Simulation summary

According to PET-MAD-S 1.6 (machine-learned potential), As1 B4 Ga3 N6 in R3m, rhombohedral (remark: without LO-TO splitting) has a highest phonon wavenumber at q = 0 (without LO–TO splitting) of 1218 cm⁻¹.
According to r²SCAN, theta-Al<sub>2</sub>Cu in I4/mcm, tetragonal has a density of states within about 0.2 eV of the Fermi energy of 0.317 states/eV per atom, a modulus of rigidity (Hill average) of 43.86 GPa, a Young's modulus E in the Hill approximation of 116.6 GPa, an elastic tensor component C<sub>11</sub> of 189.1 GPa, an elastic tensor component C<sub>12</sub> of 85.72 GPa and an elastic tensor component C<sub>13</sub> of 68.66 GPa. As measured, it has a shear modulus of 41.4 GPa (4.2 K, ultrasonic pulse-echo) and a Young's modulus of 109.9 GPa (theta phase, 4.2 K, pulse-echo-overlap ultrasound).
At the HSE level, Co4 Ge2 Ni1 in R-3m, rhombohedral (remark: doubtful: the cells may be in different spin or electronic states, so their differences needn't come from the stated change) shows a density of states within about 0.2 eV of the Fermi energy of 0.466 states/eV per atom, a spin polarisation in the vicinity of the Fermi level of -39.70 % and a maximum local spin moment of 1.487 μB.
At the r²SCAN level, Hg1 Pb3 Se4 in P1, triclinic shows a calculated smallest direct gap of 0.859 eV.
At the GGA-PBEsol level, Pd1 S1 in P6<sub>3</sub>/mmc, hexagonal (+2% biaxial strain in the (0001) plane, other dimensions held) shows an average nearest-neighbor distance of 2.541 angstrom, a minimum first-shell distance around Pd of 2.541 angstrom and a longest Pd bond length in the first coordination shell of 2.824 angstrom.
At the PET-OMat-S (machine-learned potential) level, Mn2SiGe in P21 shows a lowest zone-centre optic mode frequency (negative when imaginary) of 137.5 cm⁻¹.
According to TASK, Al1 Ge1 Li1 O6 Si1 in P2, monoclinic (+1% biaxial strain in the (010) plane) has a directional harmonic mean hole mass ⟨1/m<sub>h</sub>*⟩⁻¹ of 2.588 mₑ.
At the PET-MAD-S 1.6 (machine-learned potential) level, Au1 Pd2 V1 in R-3m, rhombohedral shows an elastic tensor component C<sub>44</sub> of 39.27 GPa, a ν<sub>VRH</sub> of 0.379, a longitudinal acoustic velocity (polycrystalline average) of 4.072 km s⁻¹, a transverse wave speed c<sub>T</sub> in a polycrystalline solid of 1.799 km s⁻¹ and a Debye temperature from elastic constants of 242.9 K.
According to GGA-PBEsol, a sheet of ordered SnSe<sub>0.5</sub>Te<sub>0.5</sub> has a m<sub>e</sub>* of 0.09 mₑ.
According to GAM, Fe1 Ni9 Zn2 in P4/mmm, tetragonal (-3% biaxial strain in the (001) plane, other dimensions held) has a calculated VBM–CBM gap of 0.00 eV.
According to r2SCAN-L, β-MnB (-0.75% biaxial strain in the (010) plane) has a magnetic moment per atom of 0.97 μB/atom. When unstrained MnB (orthorhombic FeB-type, Pnma) is measured, the saturation moment per atom is 0.915 μB (ceramic, 5 K, SQUID magnetic hysteresis).
At the GGA-PBEsol level, FeSi2 in Fm-3m (+0.5% biaxial strain in the (111) plane) shows a V/N of 12.9 Å^3/atom. Experiment gives unstrained FeSi2 (P4/mmm) a volume of 12.88 Å³/atom (diffraction).
According to TASK, ordered HfS<sub>1.2</sub>Te<sub>0.8</sub> in P3m1, trigonal has a calculated VBM–CBM gap of 0.18 eV.
According to MS0, Hf3NbN in Pm-3m has a density of states within about 0.2 eV of the Fermi energy of 0.531 states/eV per atom.
At the LDA level, Pd1 Sb1 U1 in P6<sub>3</sub>/mmc, hexagonal shows a spin polarisation in the vicinity of the Fermi level of 30.15 % and a maximum local spin moment of 1.816 μB.
At the LDA level, ZrTiPd2Cu2Al2 in P-4m2 shows a density of states within about 0.2 eV of the Fermi energy of 0.470 states/eV per atom.